Calculations on Sc3GaAl2N6 (Cm) (-1.6% uniaxial strain along [001]) with DFT-PBEsol yield a calculated smallest valence-to-conduction band gap at the same k-point of 2.610 eV.

With SCAN, we obtain for scheelite-type SrZnF4 a calculated smallest valence-to-conduction band gap at the same k-point of 5.802 eV.

With hybrid DFT (HSE06), we obtain for ordered Hg0.25Zn0.75S0.25Te0.75 (R3m) (+0.75% biaxial strain parallel to (0001)) a calculated smallest valence-to-conduction band gap at the same k-point of 0.592 eV.

Calculations on ordered Zr0.5Ti0.5S2 (C2/m) with PBE0 yield a calculated smallest valence-to-conduction band gap at the same k-point of 2.246 eV.

Calculations on Cl6 Mg1 Sn2 (C2/m) with hybrid DFT (HSE06) yield a calculated smallest valence-to-conduction band gap at the same k-point of 4.278 eV and a harmonic mean of the directional hole effective masses of 2.031 m_0.

With rVV10, we obtain for Kr (Fm-3m) (+3% biaxial strain parallel to (111), zero out-of-plane strain) a calculated smallest valence-to-conduction band gap at the same k-point of 6.696 eV. In the lab, unstrained Kr (solid, Fm-3m) shows a band gap of 11.7 eV.

Calculations on Mg2CdS2Te (Cmc21) (+4.5% biaxial strain in the (001) plane) with WC yield a calculated smallest valence-to-conduction band gap at the same k-point of 1.816 eV.

Calculations on beta-quartz SiO2 (uniaxially strained by -0.8% along [0001]) with HSE06@PBE yield a calculated smallest valence-to-conduction band gap at the same k-point of 7.763 eV. In the lab, unstrained SiO2 (P42/mnm) shows an optical gap of 8.75 eV (single crystal, 290 K, optical absorption threshold).

Calculations on O4 Ta1 Tl1 (P2/c) with HSEsol yield a calculated smallest valence-to-conduction band gap at the same k-point of 3.784 eV and a harmonic mean of the directional hole effective masses of 0.903 m_0.

With HSE06+D3(BJ), we obtain for K2 O1 (R-3m) a calculated smallest valence-to-conduction band gap at the same k-point of 2.979 eV.

Calculations on α-CO with HSE06+D3 yield a calculated smallest valence-to-conduction band gap at the same k-point of 8.046 eV, an elastic stiffness c11 of 3.49 GPa, an elastic stiffness c12 of 3.21 GPa and an elastic stiffness c44 of 2.28 GPa. As measured, CO (P213) has a C11 of 2.41 GPa (α, 61 K, ultrasonic) and a C12 of 1.44 GPa (α, 61 K, ultrasonic).

Calculations on ordered Ba0.25Ca0.75S (Cmmm) with DD-RSH-CAM yield a calculated smallest valence-to-conduction band gap at the same k-point of 3.834 eV.

Calculations on O6 Se1 Sr1 Zr1 (P312) with DFT-PBEsol yield a calculated smallest valence-to-conduction band gap at the same k-point of 2.046 eV.

With HSE12+SOC, we obtain for C1 Te2 (P42/mnm) (under 3 GPa) a calculated smallest valence-to-conduction band gap at the same k-point of 0.963 eV.

Calculations on Al4 As5 B2 P1 (P3m1) with GW (G0W0@HSE06) yield a calculated smallest valence-to-conduction band gap at the same k-point of 1.398 eV.

With hybrid DFT (HSE06), we obtain for Al1 As6 Ga3 In2 (C222) (+3% biaxial strain parallel to (001), zero out-of-plane strain) a calculated smallest valence-to-conduction band gap at the same k-point of 0.641 eV and an average in-plane normal stress (+ tensile, − compressive) of 3.978 GPa.

With hybrid DFT (HSE06), we obtain for Cu1 Ga1 Se4 Sn1 (I-4) a calculated smallest valence-to-conduction band gap at the same k-point of 1.583 eV.

Calculations on C3H5NTe2 (P-1) with DD-r²SCANH yield a calculated smallest valence-to-conduction band gap at the same k-point of 3.618 eV.

With hybrid DFT (HSE06), we obtain for ordered Sn0.5Ge0.5Se0.5Te0.5 (R3m) (-1% biaxial strain parallel to (10-10)) a calculated smallest valence-to-conduction band gap at the same k-point of 0.580 eV, an E_strain of 1.331 meV per atom and an average in-plane normal stress (+ tensile, − compressive) of -0.660 GPa.

Calculations on Pb2 S5 Zn3 (R3m) (under 6 GPa) with DFT (r2SCAN) yield a calculated smallest valence-to-conduction band gap at the same k-point of 1.084 eV.

With r²SCAN+D3(BJ), we obtain for C13H10N4S5 (C2) a calculated smallest valence-to-conduction band gap at the same k-point of 0.637 eV.

Calculations on C18H12N2O2 (P-1) with HSE06+D3(BJ) yield a calculated smallest valence-to-conduction band gap at the same k-point of 1.912 eV. Experimentally, C18H12N2O2 (P-1) has an optical gap of 2.1 eV (film, UV-Vis absorption onset).

With SCAN, we obtain for wurtzite BeSe (P63mc) a calculated smallest valence-to-conduction band gap at the same k-point of 4.609 eV. As measured, BeSe (zincblende, F-43m) has a smallest direct gap of 5.5 eV (direct gap at zone centre).

With M06-SX, we obtain for ε-FeSi (P213) a calculated smallest valence-to-conduction band gap at the same k-point of 2.073 eV. Experiment gives it a smallest direct gap of 0.07 eV (cubic FeSi (B20), single crystal, 7 K, spectroscopic ellipsometry).

Calculations on Ag3 Nb1 Se1 Te3 (R3m) with DFT-PBEsol yield a calculated smallest valence-to-conduction band gap at the same k-point of 1.491 eV.

Calculations on C9H4Cl3IO (P-1) with optB86b-vdW yield a calculated smallest valence-to-conduction band gap at the same k-point of 3.372 eV.

Calculations on Al7 As6 N1 (R3m) with DFT-PBEsol (remark: doubtful: the gap is so narrow that the bands may be crossed or inverted) yield a calculated smallest valence-to-conduction band gap at the same k-point of 0.115 eV.

With hybrid DFT (HSE06), we obtain for Ge1 S4 Zn3 (Pmm2) a calculated smallest valence-to-conduction band gap at the same k-point of 2.506 eV and a harmonic mean of the directional hole effective masses of 0.794 m_0.

With HLE16, we obtain for ordered Mg0.5Cd0.5InCl3 (R3) a calculated smallest valence-to-conduction band gap at the same k-point of 3.563 eV.

Calculations on rhombohedral KNbO3 (R3m) (+2% biaxial strain in the (10-10) plane) with GW (G0W0@LDA) yield a calculated smallest valence-to-conduction band gap at the same k-point of 4.646 eV.

With hybrid DFT (HSE06), we obtain for ordered K0.2Na0.8Cl (Immm) a calculated smallest valence-to-conduction band gap at the same k-point of 6.295 eV.

Calculations on Ba1 O4 Sn1 Sr1 (Cmc21) with r²SCAN0 yield a calculated smallest valence-to-conduction band gap at the same k-point of 5.704 eV.